DFT results

formula & space group & functional & calculated VBM–CBM gap [eV] & observed \\
\hline
monoclinic K2Co3F8 & C2/m & r²SCAN+U & 3.76 & - \\
monoclinic rubidium trifluoromethanolate (RbCOF3) & P21/c & r2SCAN & 7.17 & - \\
hexagonal Rh2Te & P-62m & HSE06 & 0.00 & Rh2Te (phase not stated): band gap 0 eV (a metal, no gap) \\
triclinic CoMoO3(SeO3)·H2O & P-1 & HSE06 & 3.35 & - \\
monoclinic lithium ruthenate (Li2RuO3) & C2/c & HSE06 & 1.70 & Li2RuO3 (monoclinic dimerized honeycomb (valence bond crystal), P21/m): band gap 0.11 eV (single crystal, 300 K, infrared reflectance with Tauc-Lorentz fit) \\
Y2OSe2 & Pnma & r2SCAN & 2.19 & - \\
tetragonal NaVN2 & I-42d & HSE06 & 2.43 & - \\
monoclinic Y2In2Ga & C2/m & r2SCAN & 0.00 & - \\
monoclinic SrFe(TeO3)2 & C2/c & HSE06 & 2.73 & - \\
orthorhombic ruthenium monosilicide (RuSi) & Pnma & HSE06 & 0.00 & RuSi (P213): band gap 0.31 eV (activated resistivity) \\
K3AuGe4 & Pmmn & HSE06 & 1.20 & - \\
triclinic MgCr2Sb2(PO4)4 & P-1 & HSE06 & 3.49 & - \\
monoclinic Ag2MnTe3 & C2/c & HSE06 & 0.00 & - \\
monoclinic Rb2CmO3 & C2/m & HSE06 & 0.52 & - \\
tetragonal LaCuGa2Al & I-4m2 & r2SCAN & 0.00 & - \\
Ca5C2Se & Cm & HSE06 & 0.00 & - \\
NpV2PoO8 & Imm2 & HSE06 & 0.52 & - \\
orthorhombic YTe2Se & Cmcm & HSE06 & 0.00 & - \\
NaTcF6 & P312 & HSE06 & 2.06 & - \\
monoclinic LiAlP2Se6 & C2 & HSE06 & 2.85 & - \\
orthorhombic Sc4CoRh3 & Pmmm & r2SCAN & 0.00 & - \\
tetragonal barium triselenide (BaSe3) & P4mm & HSE06 & 0.00 & BaSe3 (P-421m): band gap 1.6 eV (powder, optical absorption edge) \\
monoclinic Ce3TcI3 & P21/m & r²SCAN+rVV10 & 0.00 & - \\
pseudowollastonite (monocalcium silicate) & C2/c & HSE06 & 6.54 & - \\